Crystal & Symmetry & Case & Functional & Volume [Å³/atom] & experiment \\
\hline
zinc metavanadate & C2 & +0.5% [001] uniaxial strain & DFT-PBEsol & 13 & unstrained ZnV2O6 (C2): volume 11.07 Å³/atom (diffraction) \\
PdAu intermetallic & Imma & - & EAM (force field) & 16 & - \\
GeO$_{6}$Si$_{2}$ & C222 & +2% [100] uniaxial strain & PET-OMat-S (machine-learned potential) & 15 & - \\
ordered Sn$_{0.5}$Ge$_{0.25}$Si$_{0.25}$ & R3m & under 0.5 GPa pressure & GFN1-xTB (tight binding) & 28 & - \\
Hf$_{2}$PtNiSn$_{2}$ intermetallic & R3m & -1.5% isotropic strain within the (0001) plane & DFT-PBEsol & 19 & - \\
aluminum & - & - & DFT-PBE & 16 & volume 16.60 Å³/atom (diffraction) \\
GeHfMg$_{2}$O$_{6}$ & R3 & - & PET-OMat-S+D3(BJ) (machine-learned potential) & 11 & - \\
TiVO$_{4}$ (titanium vanadium oxide) & P$\bar{4}$2$_{1}$m & - & DFT-PBEsol & 10 & - \\
MnFeAs & P-62m & -2% biaxial strain in the (0001) plane & DFT-PBEsol & 12 & unstrained MnFeAs (P-62m): volume 13.38 Å³/atom (diffraction) \\
trigonal Bi$_{2}$Ge$_{2}$Te$_{5}$ & - & -1.5% isotropic strain within the (0001) plane & r²SCAN+rVV10 & 31 & - \\
Zr$_{2}$Cu intermetallic & I4/mcm & - & PET-OMat-S (machine-learned potential) & 19 & Zr2Cu (I4/mmm): volume 19.33 Å³/atom (diffraction) \\
Al$_{2}$Cu$_{2}$Se$_{3}$Te & C2 & - & BLYP+U & 25 & - \\
HfTiN (hafnium titanium nitride) & Pmn2$_{1}$ & +1.2% isotropic strain within the (010) plane & PET-OMAD-S (machine-learned potential) & 14 & - \\
ordered Si$_{1.5}$Ge$_{0.5}$C & P3m1 & under 4.5 GPa pressure & rev-vdW-DF2 & 13 & - \\
ScAl3N4 & Cm & -1% biaxial strain in the (100) plane & DFT-r2SCAN & 11 & - \\
SrAl$_{2}$ZrO$_{6}$ (strontium aluminum zirconium oxide) & Imm2 & +1.6% isotropic strain within the (001) plane & DFT-PBE & 11 & - \\
SnHgSe$_{2}$ (tin mercury selenide) & P$\bar{6}$m2 & - & rev-vdW-DF2 & 33 & - \\
Cs$_{2}$F$_{2}$GaH$_{4}$Li & C2/m & +1% [001] uniaxial strain & PET-MAD-S 1.6 (machine-learned potential) & 17 & - \\
Ba$_{3}$HfTi$_{2}$O$_{9}$ (barium hafnium titanium oxide) & Cmm2 & - & rVV10 & 14 & - \\
cubic barium zirconate & Pm$\bar{3}$m & +2.4% isotropic strain within the (110) plane & DFT-PBE & 16 & unstrained BaZrO3 (Pm-3m): volume 14.73 Å³/atom (diffraction) \\
AlAsO4 & I-4 & - & MACE-MPA-0 (machine-learned potential) & 18 & AlAsO4 (P3121): volume 13.63 Å³/atom (293 K, diffraction) \\
boron phosphide & P6$_{3}$/mmc & -0.5% [1$\bar{1}$00] uniaxial strain & DFT (LDA) & 15 & unstrained BP (F-43m): volume 11.68 Å³/atom (diffraction) \\
Ge$_{2}$PdPt$_{5}$Si & Pm & - & DFT-PBE & 15 & - \\
Au$_{2}$PdIn intermetallic & P4/mmm & -2% isotropic strain within the (001) plane & PET-MAD-S 1.6 (machine-learned potential) & 17 & - \\